Calculated properties

## Li2S(11-20) surface (P6_3/mmc, hexagonal), 3.9 Å film
PBEsol results
electron affinity χ: 1.7 eV

## BaBi2O6(11-20) surface (P-31m, trigonal), 8.4 Å film
N12-SX results
electron affinity χ: 5.3 eV

## ordered Hf0.6Zr0.4Se2 (C2/m, monoclinic), freestanding sheet, 2 layers
vdW-DF3-opt1 results
electron affinity χ: 5.3 eV

## Hg3SeTe2(010) surface (Imm2, orthorhombic), 20.3 Å film
r2SCAN results
electron affinity χ: 4.9 eV

## CGeSi2(100) surface (C2, monoclinic), 17.2 Å film
rMS-RPBEl results
electron affinity χ: 4.5 eV

## wolframite-type GaNbO4(001) surface, 12.4 Å film
LDA results
electron affinity χ: 4.5 eV

## SnZnS2, In substituting for Zn in a sheet, 1 in 8
r2SCAN results
remark: doubtful
electron affinity χ: 4.6 eV

## MoTe2 (P-6m2, hexagonal), freestanding sheet, 1 layer
r2SCAN+rVV10 results
electron affinity χ: 3.9 eV
measured: MoTe2 (P63/mmc): electron affinity 4.14 eV (film, 5.6 nm, UPS valence edge combined with the Tauc gap)

## Hg2ZnTe3 (Cc), (010) surface, 20.3 Å film
PBEsol results
electron affinity χ: 4.5 eV

## Cu2HgIn2S5(010) surface (Cm, monoclinic), 7.9 Å film
r2SCAN results
electron affinity χ: 4.4 eV

## ordered Mg0.2Hg0.4Zn0.4Te(100) surface (I-4m2, tetragonal), 8.9 Å film
r2SCAN results
electron affinity χ: 4.0 eV

## AgSe2Y(11-20) surface (P-3m1, trigonal), 8.0 Å film
PBEsol results
electron affinity χ: 3.9 eV

## AsGaInN(11-20) surface (R3m, rhombohedral), 7.4 Å film
r2SCAN results
electron affinity χ: 4.5 eV

## MnS6Te2 (C2/m, monoclinic), freestanding sheet, 1 layer
rVV10 results
electron affinity χ: 5.6 eV

## ordered In0.5Al0.5Sb0.5As0.5(11-20) surface (P3m1, trigonal), 17.3 Å film
r2SCAN results
electron affinity χ: 4.2 eV

## InGaAsSb (P2221), (110) surface, 13.0 Å film
r2SCAN+rVV10+SOC results
electron affinity χ: 4.1 eV

## As3BiSe6(010) surface (P2_1/m, monoclinic), 7.7 Å film
TASK results
electron affinity χ: 4.3 eV

## AlBaGa(100) surface (P4/nmm, tetragonal), 4.4 Å film
PBEsol+D3(BJ) results
electron affinity χ: 2.6 eV

## ordered In0.25Al0.75P0.25As0.75(11-20) surface (P3m1, trigonal), 6.1 Å film
N12 results
electron affinity χ: 4.1 eV

## O4Sc4Se4Ti(100) surface (C2/m, monoclinic), 13.1 Å film
HSE06 results
remark: doubtful
electron affinity χ: 3.8 eV

## S2Y(001) surface (P2_1/c, monoclinic), 15.4 Å film
TM results
electron affinity χ: 3.9 eV

## Lu2O2Se(11-20) surface (P6_3/mmc, hexagonal), 5.6 Å film
vdW-DF-cx results
electron affinity χ: 3.0 eV

## AgInS3Ti(010) surface (Cmcm, orthorhombic), 22.7 Å film
HISS results
electron affinity χ: 4.1 eV

## Ca2SnTe3(010) surface (Immm, orthorhombic), 9.5 Å film
PBEsol results
electron affinity χ: 3.4 eV

## CsAlSe2 (C2/c), (001) surface, 11.1 Å film
HSE06 results
electron affinity χ: 2.2 eV

## Ca3N6W2(101) surface (I4/mmm, tetragonal), 7.6 Å film
HISS+SOC results
remark: doubtful: this k-mesh is coarse for a metal
electron affinity χ: 3.0 eV

## ordered ZnSe0.5Te0.5(110) surface (I-42d, tetragonal), 14.5 Å film
r2SCAN+rVV10 results
electron affinity χ: 3.5 eV

## CdPb2Se3(10-10) surface (P-3m1, trigonal), 14.6 Å film
vdW-DF-C09 results
electron affinity χ: 3.9 eV

## ordered Cd0.2Zn0.8Se0.4Te0.6(11-20) surface (R3m, rhombohedral), 4.2 Å film
HISS results
electron affinity χ: 2.9 eV

## ordered Sn0.2Ge0.8S0.8Te0.2(11-20) surface (R3m, rhombohedral), 3.9 Å film
HSE06 results
electron affinity χ: 3.6 eV

## H4PdRb2(100) surface (P4_2/mnm, tetragonal), 5.8 Å film
r2SCAN+D3(BJ) results
electron affinity χ: 1.1 eV

## AsGe3P2 (C2/m, monoclinic), freestanding sheet, 1 layer
sX-LDA results
electron affinity χ: 3.9 eV